At the r2SCAN level, Hf3N2O3 (Cmcm) shows a harmonic mean of the directional hole effective masses of 0.989 m_e.
According to rSCAN, cubic perovskite KZnF3 (remark: doubtful) has a harmonic mean of the directional hole effective masses of 1.135 m_e.
At the LDA level, BeCd3Zn2S6 (P3m1) shows a harmonic mean of the directional hole effective masses of 0.402 m_e.
According to PBE, ZrGeO4 (P-42_1m) has a harmonic mean of the directional hole effective masses of 2.024 m_e.
At the PBEsol level, Mg2Zn3S4Se (R3m) shows a harmonic mean of the directional hole effective masses of 0.399 m_e.
At the PBE level, ScGa2AlO6 (Cm) (-1.5% biaxial strain in the (100) plane) (remark: doubtful) shows a harmonic mean of the directional hole effective masses of 2.349 m_e.
At the optB88-vdW level, Sr2ZrPbO6 (Fm-3m) (on the lattice of Ba2ZrPbO6) shows a harmonic mean of the directional hole effective masses of 1.349 m_e.
According to LDA, YSc2Al3N6 (C2/m) (-2% biaxial strain in the (001) plane) has a harmonic mean of the directional hole effective masses of 0.456 m_e.
At the PBEsol level, ZrSi5C6 (P3m1) (remark: doubtful) shows a harmonic mean of the directional hole effective masses of 0.573 m_e.
According to r2SCAN, CdZn7O8 (Amm2) has a harmonic mean of the directional hole effective masses of 0.451 m_e.
According to PBE, BaSnTi2O6 (P4mm) has a harmonic mean of the directional hole effective masses of 0.715 m_e.
At the LDA level, Ti2N2O (Cmc21) (+1.2% shear strain between [100] and [001]) (remark: doubtful) shows a harmonic mean of the directional hole effective masses of 1.719 m_e.
At the PBEsol level, GeSiO4 (C2) (remark: doubtful) shows a harmonic mean of the directional hole effective masses of 3.443 m_e.
At the PBEsol level, Cu2ZnHfSe4 (I-4) shows a harmonic mean of the directional hole effective masses of 0.647 m_e.
According to PBE, WMoTe4 (P-6m2) (remark: doubtful) has a harmonic mean of the directional hole effective masses of 0.544 m_e.
According to revPBE, BaAl2HfO6 (P4/mmm) (remark: doubtful) has a harmonic mean of the directional hole effective masses of 1.899 m_e.
At the SCAN level, Al4SbAs3 (P-43m) (+3% uniaxial strain along [001], other dimensions held) shows a harmonic mean of the directional hole effective masses of 0.203 m_e.
According to PBE, Zr2HfGeSi2N8 (Cm) has a harmonic mean of the directional hole effective masses of 0.967 m_e.
At the PBEsol level, TaVO5 (Pnma) (-3.6% biaxial strain in the (001) plane, other dimensions held) (remark: doubtful) shows a harmonic mean of the directional hole effective masses of 1.783 m_e.
According to PBE, MgZn6O7 (Cm) has a harmonic mean of the directional hole effective masses of 0.518 m_e.
In experiments on unstrained GeS (orthorhombic layered, Pnma), the hole mass is 2.44 m_e (along c, 77 K, ARPES). At the PBEsol level, alpha-GeS (+3% biaxial strain in the (100) plane) (remark: doubtful) shows a harmonic mean of the directional hole effective masses of 0.525 m_e.
According to revPBE, PbSrTi2O6 (P4/mmm) (at 10 GPa) has a harmonic mean of the directional hole effective masses of 0.500 m_e.
At the PBEsol level, K2NaAsCl6 (Fm-3m) (at 1 GPa) shows a harmonic mean of the directional hole effective masses of 2.115 m_e.
At the PBE level, InGaAl2S6 (R3) shows a harmonic mean of the directional hole effective masses of 0.649 m_e.